DFT results

According to r²SCAN-L, orthorhombic Pd3Bi (space group Pmmn, no. 59) has a density of states within about 0.2 eV of the Fermi level of 0.511 states/eV per atom.
According to HSE, rhombohedral VFeO3 (space group R3, no. 146) (remark: doubtful) has a formation energy of -2.26 eV/atom.
At the r²SCAN+D3(BJ) level, rocksalt CaO (uniaxial ε_[110] = +1.6%, ε⊥ = 0) shows a static dielectric constant of 14.2. When unstrained CaO (Fm-3m) is measured, the static permittivity is 11.1 (infrared dielectric response).
According to r²SCAN, tetragonal ZrSn2GeO8 (space group I-4, no. 82) has a volume of 10.9 Å³/atom.
At the DFT-LDA level, tetragonal BaAgO2 (space group P4/mmm, no. 123) shows a density of states within about 0.4 eV of the Fermi level of 0.214 states/eV per atom.
At the HSE12 level, rhombohedral Cd3Hg2Se5 (space group R3m, no. 160) shows a calculated smallest direct gap of 0.959 eV.
According to DFT-LDA, tetragonal ScRhAu2 (space group P4/mmm, no. 123) (remark: doubtful) has a mean Fermi velocity of 4.325 10⁵ m/s.
At the SevenNet-l3i5 (machine-learned potential) level, TiCo2In (space group Fm-3m) (on the lattice of HfCo2In) shows a lowest optical phonon at the zone centre (negative if imaginary) of 89.59 cm⁻¹.